- In$_{3}$Al$_{2}$GaAs$_{3}$Sb$_{3}$ in P31m: PBEsol cell volume per atom 28.5 Å³/atom
- Co$_{3}$RhAg$_{2}$Cu$_{2}$ in P1: MACE-MPA-0 (machine-learned potential) cell volume per atom 13.5 Å³/atom
- Hg$_{3}$S$_{2}$Se in Cm: PBE cell volume per atom 28.3 Å³/atom
- Cu$_{3}$Pt in Pm$\bar{3}$m: revPBE cell volume per atom 13.3 Å³/atom
- Bi4SSe3Te2 in C2/m: PBE+D3(BJ) cell volume per atom 29.4 Å³/atom
- HfZrTi2O8 in P422: MACE-MPA-0 (machine-learned potential) cell volume per atom 10.8 Å³/atom
- TiSiO$_{4}$ in I4$_{1}$md: MACE-MPA-0+D3(BJ) (machine-learned potential) cell volume per atom 9.2 Å³/atom
- 2H-SnS$_{2}$ in P$\bar{3}$m1: PET-MAD-S 1.6+D3(BJ) (machine-learned potential) cell volume per atom 22.9 Å³/atom
- H$_{4}$Pb$_{2}$CuO$_{4}$BrCl in P4mm: PBE+U cell volume per atom 15.8 Å³/atom
- TiIn$_{3}$O$_{6}$ in R3: PBEsol cell volume per atom 12.3 Å³/atom
- Cu$_{2}$CdSnTeS$_{3}$ in Cm: PET-OMAD-S (machine-learned potential) cell volume per atom 22.6 Å³/atom
- fluorite-type CoSi2 in Fm-3m: PET-MAD-S 1.6 (machine-learned potential) cell volume per atom 12.5 Å³/atom [lab value: volume 12.87 Å³/atom (diffraction)]